Relaxed structures from a DFT study of Al on La's site in La2O3 (P-3m1)

They can include metastable forms and reference structures, such as a clean host or a free molecule. Learned potentials proposed many of the starting structures, and made any amorphous part.

A periodic cell (AlLa23O36, charge +1, net moment 1 μB), relaxed in DD-RSH-CAM:
60
Lattice="7.8705 0 -6.1266 -3.9353 6.8161 -6.1266 3.9353 6.8161 6.1266" pbc="T T T"
O 5.925 5.77 -8.407
O 1.862 5.856 -8.318
O 3.82 9.029 -8.2
La 3.896 4.586 -7.654
La 5.792 7.917 -7.545
La 1.926 7.971 -7.337
O 5.625 3.726 -6.298
O 1.999 3.536 -6.185
O 5.826 10.197 -6.177
O 3.947 6.809 -6.149
O -0.149 6.958 -6.058
O 7.849 6.591 -6.021
La 4.098 2.311 -4.67
La 5.97 5.584 -4.606
La -1.995 5.725 -4.609
La -0.175 9.068 -4.569
La 7.871 9.087 -4.591
La 1.984 5.622 -4.535
La 3.925 9.109 -4.531
La 5.861 12.594 -4.542
O 6.435 1.353 -4.395
O 7.933 4.031 -4.03
O -0.049 4.541 -3.999
O 5.889 7.946 -3.978
O 1.937 7.955 -3.995
O -2.391 8.164 -3.985
O 7.813 11.396 -4.01
Al 7.869 2.247 -3.861
O 3.95 4.552 -3.912
O 3.927 11.389 -3.905
O 4.137 2.188 -2.318
O -0.011 2.279 -2.182
O 1.932 5.672 -2.161
O 6.053 5.699 -2.201
O 9.799 5.668 -2.2
O 7.875 9.076 -2.215
O -0.085 8.97 -2.129
O 3.917 9.084 -2.126
O 1.912 12.545 -2.126
La 2.053 1.263 -1.565
La 5.922 7.946 -1.551
La 9.83 7.956 -1.552
La -0.083 4.545 -1.512
La 3.995 4.533 -1.51
La 1.955 7.915 -1.543
La -0.025 11.241 -1.535
La 3.893 11.385 -1.505
La 7.892 4.504 -1.431
O 2.413 3.384 -0.169
O 0.077 13.506 -0.187
O 5.952 3.46 -0.004
O 3.992 6.738 0.008
O 1.88 10.228 -0.046
O 8.002 6.864 0.074
La 1.946 5.585 1.519
La 3.943 9.077 1.511
La 5.865 5.715 1.572
O 1.974 7.909 2.129
O 5.952 8.026 2.123
O 3.936 4.498 2.241

A periodic cell (AlLa23O36), relaxed in DD-RSH-CAM with forces of up to 0.10 eV/Å left:
60
Lattice="7.8705 0 -6.1266 -3.9353 6.8161 -6.1266 3.9353 6.8161 6.1266" pbc="T T T"
O 5.923 5.783 -8.402
O 1.888 5.802 -8.312
O 3.936 9.087 -8.084
La 3.927 4.558 -7.634
La 5.889 7.91 -7.521
La 1.938 7.984 -7.521
O 5.645 3.667 -6.276
O 7.821 6.604 -6.058
O 3.938 6.773 -6.13
O -0.16 6.963 -6.06
O 5.94 10.246 -6.132
La 4.06 2.298 -4.635
La 5.955 5.562 -4.595
La 1.96 5.661 -4.581
La -2.052 5.773 -4.636
La -0.128 9.102 -4.597
La 3.937 9.087 -4.599
La 7.892 9.089 -4.582
La 5.979 12.599 -4.595
O 6.335 1.403 -3.992
O 7.889 4.037 -3.992
O -0.059 4.55 -4.013
O 5.902 7.929 -4.003
O 1.95 7.965 -4.004
O -2.414 8.189 -3.993
O 3.958 11.368 -4.004
O 3.932 4.545 -3.93
O 7.872 11.355 -3.929
Al 7.872 2.272 -3.755
O 4.015 2.205 -2.274
O 9.742 5.646 -2.274
O 0.001 2.273 -2.182
O 1.916 5.696 -2.21
O 6.053 5.689 -2.185
O -0.065 8.956 -2.187
O 7.885 9.036 -2.21
O 3.937 9.088 -2.209
O 2.009 12.534 -2.209
La 1.97 7.942 -1.566
La 5.912 7.957 -1.566
La 3.928 11.363 -1.566
La 2.001 1.193 -1.544
La -0.065 4.544 -1.544
La 3.955 4.548 -1.509
La 9.872 7.896 -1.545
La -0.004 11.343 -1.508
La 7.917 4.551 -1.395
O 2.324 3.506 -0.15
O 3.985 6.795 -0.069
O 1.927 10.193 -0.069
O 5.901 10.275 -0.07
O -0.093 13.279 -0.15
O 5.865 3.424 -0.007
O 8.081 6.88 0.068
La 1.93 5.557 1.492
La 5.892 5.695 1.546
La 3.938 9.088 1.491
O 1.994 7.896 2.112
O 5.94 7.998 2.113
O 3.941 4.545 2.197

A periodic cell (AlLa23O36, charge -1, net moment 1 μB), relaxed in DD-RSH-CAM with forces of up to 0.13 eV/Å left:
60
Lattice="7.8705 0 -6.1266 -3.9353 6.8161 -6.1266 3.9353 6.8161 6.1266" pbc="T T T"
O 5.916 5.792 -8.383
O 1.892 5.798 -8.35
O 3.931 9.118 -8.083
La 3.93 4.588 -7.626
La 5.895 7.93 -7.509
La 1.945 7.982 -7.534
O 5.663 3.696 -6.263
O 1.953 3.511 -6.168
O 3.879 6.818 -6.164
O 7.815 6.664 -6.104
O -0.148 6.951 -6.068
O 1.878 10.177 -6.085
O 5.952 10.239 -6.107
La 4.073 2.312 -4.644
La 1.955 5.662 -4.572
La -2.053 5.773 -4.622
La -0.119 9.106 -4.599
La 3.9 9.108 -4.622
La 6.004 12.566 -4.624
La 6.01 5.583 -4.543
La 7.872 9.025 -4.548
O 6.343 1.395 -4.003
O 7.899 4.011 -4.002
O -0.06 4.559 -3.985
O 5.833 7.931 -4.008
O 1.944 7.953 -3.975
O -2.407 8.179 -3.966
O 3.953 11.383 -4.028
O 3.929 4.543 -3.938
O 7.884 11.341 -3.929
Al 7.878 2.255 -3.749
O 4.012 2.196 -2.296
O -0.003 2.264 -2.18
O 9.884 5.601 -2.222
O 1.909 5.686 -2.19
O -0.06 8.965 -2.186
O 3.946 9.098 -2.218
O 7.869 9.107 -2.179
O 2.019 12.53 -2.238
O 5.921 5.624 -2.106
La 1.98 7.942 -1.55
La 5.928 7.921 -1.593
La 9.832 7.879 -1.589
La 3.939 11.36 -1.582
La 1.992 1.187 -1.545
La -0.077 4.534 -1.523
La 3.904 4.516 -1.505
La 7.929 4.625 -1.471
La 0.045 11.323 -1.503
O 2.278 3.425 -0.173
O 3.963 6.839 -0.063
O 1.98 10.19 -0.084
O -0.008 13.259 -0.109
O 8.084 6.863 0.008
La 1.882 5.604 1.538
La 5.876 5.69 1.52
La 3.959 9.107 1.475
O 2.041 7.928 2.113
O 5.955 7.996 2.086
O 3.94 4.544 2.171

A periodic cell (AlLa23O36, charge -2), relaxed in DD-RSH-CAM:
60
Lattice="7.8705 0 -6.1266 -3.9353 6.8161 -6.1266 3.9353 6.8161 6.1266" pbc="T T T"
O 5.941 5.741 -8.358
O 1.869 5.788 -8.358
La 3.886 4.548 -7.628
La 5.883 7.917 -7.634
La 1.948 7.989 -7.635
O 3.936 9.088 -7.318
O 5.463 3.658 -6.191
O 6.161 10.366 -6.051
O 3.93 6.523 -6.05
O 7.805 6.543 -6.036
O -0.204 7.007 -6.035
La 5.872 5.564 -4.659
La 3.936 9.087 -4.741
La -0.085 9.172 -4.66
La 6.02 12.527 -4.659
La 4.078 2.272 -4.61
Al 7.872 2.27 -4.626
La 1.954 5.661 -4.606
La -2.038 5.802 -4.609
La 7.893 9.086 -4.605
O -0.067 4.554 -4.078
O 1.982 7.978 -4.057
O 5.873 7.95 -4.056
O 3.95 11.335 -4.058
O 6.344 1.427 -3.884
O 7.903 4.017 -3.885
O 3.877 4.518 -3.882
O -2.438 8.188 -3.885
O 7.923 11.321 -3.882
O 0.001 2.271 -2.383
O 3.969 2.209 -2.231
O 1.879 5.704 -2.219
O 6.046 5.712 -2.228
O 9.768 5.682 -2.233
O -0.043 8.949 -2.232
O 7.895 9 -2.218
O 3.935 9.089 -2.246
O 2.032 12.562 -2.221
La 1.991 7.951 -1.609
La 5.892 7.973 -1.609
La 3.923 11.341 -1.609
La 1.933 1.195 -1.514
La -0.034 4.482 -1.512
La 7.913 4.541 -1.508
La 3.963 4.585 -1.501
La 9.908 7.951 -1.512
La 0.023 11.315 -1.503
O 4.02 6.83 -0.152
O 1.94 10.144 -0.154
O 5.846 10.291 -0.151
O 2.4 3.666 -0.067
O 0.004 13.123 -0.063
O 5.65 3.555 0.074
O 8.145 6.9 0.091
La 3.936 9.088 1.42
La 1.897 5.558 1.516
La 5.893 5.701 1.519
O 1.992 7.888 2.046
O 5.947 8.003 2.046
O 3.943 4.606 2.242

A periodic cell (AlLa23O36, charge +1, net moment 1 μB), relaxed in DD-RSH-CAM with forces of up to 0.17 eV/Å left:
60
Lattice="7.8705 0 -6.1266 -3.9353 6.8161 -6.1266 3.9353 6.8161 6.1266" pbc="T T T"
O 5.94 5.763 -8.382
O 1.852 5.799 -8.315
O 3.937 9.08 -8.124
La 3.905 4.57 -7.646
La 5.858 7.882 -7.509
La 1.963 7.973 -7.496
O 5.616 3.624 -6.315
O 1.961 3.472 -6.189
O 3.922 6.789 -6.174
O 7.831 6.609 -6.061
O -0.138 6.944 -6.061
O 5.918 10.29 -6.123
La 4.089 2.299 -4.66
La 1.977 5.644 -4.573
La 5.973 5.559 -4.595
La -1.976 5.72 -4.588
La -0.144 9.072 -4.611
La 3.899 9.091 -4.569
La 7.859 9.107 -4.604
La 5.876 12.558 -4.54
O 6.396 1.353 -4.104
O 7.924 4.033 -4.013
O -0.039 4.532 -3.994
O 5.876 7.925 -4.019
O 1.931 7.951 -3.98
O -2.401 8.154 -4.012
O 7.851 11.403 -3.974
O 3.955 4.551 -3.942
O 3.911 11.376 -3.943
Al 7.894 2.257 -3.789
O 4.076 2.207 -2.303
O 0 2.263 -2.191
O 1.937 5.677 -2.194
O 6.068 5.694 -2.2
O 9.81 5.673 -2.224
O -0.085 8.98 -2.158
O 3.908 9.077 -2.169
O 7.84 9.068 -2.242
O 1.912 12.539 -2.148
La 2.052 1.243 -1.574
La 1.952 7.909 -1.552
La 5.895 7.956 -1.569
La 9.805 7.986 -1.584
La -0.04 4.521 -1.517
La 3.981 4.535 -1.519
La -0.021 11.233 -1.549
La 3.885 11.37 -1.517
La 7.927 4.553 -1.406
O 2.36 3.452 -0.187
O 1.888 10.24 -0.062
O -0.002 13.502 -0.144
O 5.907 3.418 -0.003
O 3.978 6.757 -0.01
O 8.061 6.869 0.065
La 1.952 5.579 1.505
La 3.952 9.069 1.5
La 5.858 5.704 1.565
O 1.964 7.916 2.11
O 5.959 8.004 2.117
O 3.928 4.501 2.216

A periodic cell (AlLa23O36, charge +3, net moment 1 μB), relaxed in DD-RSH-CAM with forces of up to 0.16 eV/Å left:
60
Lattice="7.8705 0 -6.1266 -3.9353 6.8161 -6.1266 3.9353 6.8161 6.1266" pbc="T T T"
O 3.766 8.908 -8.45
O 1.88 5.831 -8.373
O 5.868 5.685 -8.342
La 3.782 4.645 -7.737
La 5.828 7.858 -7.551
La 1.908 7.957 -7.309
O 5.724 3.54 -6.276
O 3.952 6.819 -6.168
O 2.057 10.192 -6.189
O 2.06 3.492 -6.067
O 7.777 6.665 -6.064
O -0.05 6.908 -6.077
O 5.697 10.276 -6.093
O 7.673 0.178 -5.933
O 7.012 1.164 -5.079
La 3.781 2.342 -4.701
La -1.994 5.693 -4.585
La 5.958 5.684 -4.575
La 7.877 9.084 -4.57
La 5.761 12.46 -4.628
La 1.981 5.665 -4.521
La -0.078 9.088 -4.544
La 3.914 9.13 -4.494
O 7.963 3.978 -4.208
Al 8.123 2.224 -4.037
O -2.183 8.128 -3.993
O 7.79 11.393 -4.011
O -0.036 4.574 -3.944
O 3.981 4.586 -3.942
O 1.946 7.972 -3.936
O 5.889 7.955 -3.937
O 3.833 11.393 -3.852
O 4.124 2.147 -2.382
O 9.766 5.625 -2.182
O 6.097 5.691 -2.217
O 7.866 9.13 -2.162
O -0.042 2.292 -2.148
O 1.968 5.684 -2.144
O -0.081 9.028 -2.072
O 3.927 9.112 -2.064
O 1.841 12.588 -2.025
La 2.04 1.29 -1.519
La 7.86 4.378 -1.526
La 4.016 4.523 -1.525
La 0.017 4.56 -1.515
La 1.962 7.934 -1.5
La 5.898 7.945 -1.529
La 9.807 7.931 -1.533
La -0.049 11.272 -1.512
La 3.827 11.427 -1.471
O 2.41 3.398 -0.192
O 3.985 6.699 0.023
O 1.916 10.283 0.044
O 7.994 6.961 0.204
La 1.984 5.585 1.508
La 3.86 9.112 1.544
La 5.835 5.757 1.599
O 1.938 7.89 2.133
O 5.848 8.037 2.176
O 3.944 4.514 2.262
